Computed values

Ti6PtGe [Pm-3]
functional: anisotropic Eliashberg theory in PBEsol
superconducting temperature by anisotropic Eliashberg theory: 3.1 K

Ir₂Pt₇B [P-6m2]
functional: anisotropic Eliashberg theory in PBEsol
superconducting temperature by anisotropic Eliashberg theory: 0.9 K

La₃Al [Pm-3m]
functional: anisotropic Eliashberg theory in PBEsol
superconducting temperature by anisotropic Eliashberg theory: 10.5 K
expt.: superconducting temperature 6.06 K (roughly, by heat capacity, on a single crystal)

CaNiGeH [P4/nmm]
functional: anisotropic Eliashberg theory in PBEsol
superconducting temperature by anisotropic Eliashberg theory: 0.2 K